DFT results

B-type scandium oxide
functional: PBEsol
static dielectric constant: 24
expt.: Sc2O3 (Ia-3): static permittivity = 14

1:2 ordered perovskite barium calcium tantalate
functional: PBEsol
static dielectric constant: 73
expt.: static permittivity = 30 (ceramic, at microwave frequency)

tetragonal CdZn<sub>2</sub>STe<sub>2</sub> [I-4m2]
functional: PBEsol
remark: doubtful
static dielectric constant: 12

monoclinic BaSrH<sub>3</sub>Br [C2/m]
functional: r2SCAN+D3(BJ)
static dielectric constant: 11